At the LDA level, a sheet of α-SnS in Pnma (1 layer) (remark: doubtful: it includes the strain energy of another functional's geometry) shows a formation energy from the elements of -0.39 eV/atom. At the GGA-PBEsol level, Hf2Ge3SiN8 in R-3m, no. 166 shows a me* of 0.67 mₑ. Experimentally, undoped CuGaS0.5Se1.5 (alloy, I-42d) has a band gap of 1.87 eV (experimental value quoted from Samanta). According to LDA, a neutral sulfur vacancy in Cu2Ga2SSe3 in C2, no. 5 (32-atom host supercell) has a calculated largest gap near EF of 0.371 eV and a calculated occupied-unoccupied gap of 0.371 eV. In the lab, CrB (Cmcm) shows a formation enthalpy of -75.3 kJ/mol, or -0.39 eV/atom (298.15 K). According to r²SCAN, CrB in Cmcm (remark: doubtful: it includes the strain energy of another functional's geometry) has a formation energy from the elements of -0.39 eV/atom.